Simulation summary

In2Ga6Te3Se5 (space group P3m1), under an applied pressure of 0.5 GPa; HSE06@PBE; calculated direct band gap: 1.029 eV
PbCaZrHfO6 (space group F-43m); PBE0@PBE; calculated direct band gap: 5.261 eV
AlSbFe2O6 (space group R3); r2SCAN0 (remark: doubtful: the step to a band edge, which was taken from another method's bands, may not hold here); calculated direct band gap: 2.352 eV
alpha-PbO (space group P4/nmm); r2SCAN+rVV10; calculated direct band gap: 2.493 eV; vs lab value: smallest direct gap 2.84 eV (300 K, optical absorption)
Pb3Ti2SnO9 (space group P4/mmm); WC; calculated direct band gap: 1.725 eV
Hf6S10TeSe, two-dimensional (2D) nanosheet, isotropic in-plane strain of +3%; HSE06 hybrid DFT; calculated direct band gap: 1.777 eV
2H-SiGe, -2.4% (11-20) biaxial strain; PBE0 (remark: doubtful: the step to a band edge, which was taken from another method's bands, may not hold here); calculated direct band gap: 1.447 eV
InAlPAs (space group P3m1), +0.5% biaxial strain in the (0001) plane; GGA-PBEsol; calculated direct band gap: 1.142 eV
Ruddlesden-Popper Ba2SnO4 (space group I4/mmm), -1.2% biaxial strain in the (001) plane; PBE0@PBE; calculated direct band gap: 5.180 eV
InGaSe2 (space group R3m); HSE06@PBE; calculated direct band gap: 0.966 eV
InAl3N4 (space group P3m1), at 5 GPa; PBE0@PBE; calculated direct band gap: 3.340 eV
TaVMoO8 (space group Cm); HSE06 hybrid DFT; calculated direct band gap: 2.792 eV